First-principles data

Cr(SO4)Cl (C2/c) by r²SCAN+U => largest atomic moment 2.45 μB, magnetisation 0.00 T, lead of parallel spins over the best other order -0.6 meV per magnetic atom
PbCdNa (P-62m, no. 189) by r2SCAN meta-GGA => density 7.25 g/cm³, energy above competing phases 14 meV/atom, cohesive energy 1.83 eV/atom, states at Fermi level 0.23 per eV per atom
NaMnCrO4 (P21/m) by r²SCAN+rVV10 => formation energy -2.26 eV per atom
Mn3CrO8 (C2/m) by r²SCAN+U => largest atomic moment 2.59 μB, magnetisation 0.52 T, lead of parallel spins over the best other order -22 meV per magnetic atom
Rh2CoSe4 (C2/m, no. 12) by r2SCAN meta-GGA => density 7.41 g/cm³, cohesive energy 4.11 eV/atom
RbAu(IO3)4 (C2) by DFT (PBE) => formation energy -0.42 eV per atom
Be2PN3 (Cmc21, no. 36) by DFT (PBE) => volume 7.9 Å³ per atom
AgK3Cs2As2 (C2221, no. 20) by r²SCAN+rVV10 => density 3.55 g/cm³, energy above competing phases 14 meV/atom, cohesive energy 2.18 eV/atom
CsBaBi (Pnma) by r²SCAN with spin-orbit coupling => spin splitting at the valence edge in r2SCAN 0.000 meV, Rashba coefficient of the valence edge in r2SCAN 0.00 eV Å, spin splitting at the conduction edge in r2SCAN 0.000 meV, Rashba coefficient of the conduction edge in r2SCAN 0.00 eV Å, valley splitting of the valence edge in r2SCAN 0.000 meV
CrTe2 (Fd-3m, no. 227) by r2SCAN meta-GGA => largest atomic moment 3.03 μB, magnetisation 0.38 T, size of the spin polarisation at Fermi level 26 %, lead of parallel spins over the best other order 31 meV per magnetic atom; vs experiment: CrTe2 (P-3m1): saturation moment per atom 0.7 μB (magnetisation)
Fe2LiSbO6 (Pmn21, no. 31) by r2SCAN meta-GGA => density 5.24 g/cm³, energy above competing phases 28 meV/atom, cohesive energy 4.79 eV/atom
LuPrTe3 (Cmcm, no. 63) by DFT (PBE) => volume 32.8 Å³ per atom
BiFeO3 (P4mm), transition: Néel by r²SCAN+U fit to orders, Monte Carlo => Néel temperature by the fit to orders 311 K; vs experiment: BiFeO3 (rhombohedral perovskite, R3c): Néel temperature 673 K (approximate)
Gd2BaF8 (C2/m, no. 12) by r2SCAN meta-GGA => density 6.27 g/cm³, energy above competing phases -3 meV/atom, cohesive energy 5.92 eV/atom
Ir2InBiS6 (R3, no. 146), without spin polarization by r2SCAN meta-GGA => volume 20.6 Å³ per atom
PtCs2Cl4 (P4/mmm, no. 123) by r²SCAN+rVV10 => formation energy -1.65 eV per atom